Task: estimate the GFN1-xTB (tight binding) result for CGe₃Si₄ (No. 38) (-0.8% uniaxial strain parallel to [010]).
Answer: atomic volume 19.6 Å³/atom

Task: estimate the DFT (PBEsol) result for Ti3Nb3Al2C4 (P3m1).
Answer: atomic volume 12.8 Å³/atom

Q: What does rigid-ion Morse (force field) give for MgZn2O3 (Cmc21) (Cmc21 order with 44% unlike pairs)?
A: The atomic volume is 11.8 Å³/atom.

Task: estimate the SevenNet-0+D3(BJ) (machine-learned potential) result for BiSbTe3 (R3m).
Answer: atomic volume 32.4 Å³/atom

Q: What does PET-OMat-S (machine-learned potential) give for CoRuSi₂ (No. 123)?
A: The atomic volume is 11.8 Å³/atom.

Task: estimate the SevenNet-0 (machine-learned potential) result for AlGaIn₂S₆ (No. 8).
Answer: atomic volume 21.9 Å³/atom

Task: estimate the PBE+D3(BJ) result for Br₂O₂SrZr (No. 99).
Answer: atomic volume 20.2 Å³/atom

Q: What does DFT (PBE) give for ZnSiS3 (R3c) (-1% uniaxial strain along [0001])?
A: The atomic volume is 17.2 Å³/atom.

Q: What does DFT (PBE) give for AsCdClMn (No. 160) ((101̄0) in-plane biaxial strain of -1%) (remark: not the ground state)?
A: The atomic volume is 27.5 Å³/atom.

Task: estimate the DFT-LDA result for HgTm (No. 221).
Answer: atomic volume 23.6 Å³/atom
As measured, it has a volume of 23.96 Å³/atom (diffraction).

Q: What does PET-MAD-S 1.6 (machine-learned potential) give for MoSi₆W₂ (No. 21)?
A: The atomic volume is 13.3 Å³/atom.

Task: estimate the DFT (PBE) result for PrNi10Ge2 (P4/nmm).
Answer: atomic volume 12.8 Å³/atom

Task: estimate the DFT (PBEsol) result for AlIn₂Sb₃ (No. 9).
Answer: atomic volume 32.7 Å³/atom

Task: estimate the PET-MAD-S 1.6+D3(BJ) (machine-learned potential) result for TiBr₄ (titanium(IV) bromide) (No. 15) ((001) in-plane biaxial strain of -1.2%).
Answer: atomic volume 29.0 Å³/atom
In the lab, unstrained TiBr4 (Pa-3) shows a volume of 35.67 Å³/atom (diffraction).

Task: estimate the SevenNet-0+D3(BJ) (machine-learned potential) result for O₈Ti₃Zr (No. 8) ((010) in-plane biaxial strain of +3%).
Answer: atomic volume 12.8 Å³/atom

Task: estimate the PET-OMAD-S (machine-learned potential) result for HfN₃Zr₂ (No. 63) ((001) in-plane biaxial strain of -3%).
Answer: atomic volume 11.1 Å³/atom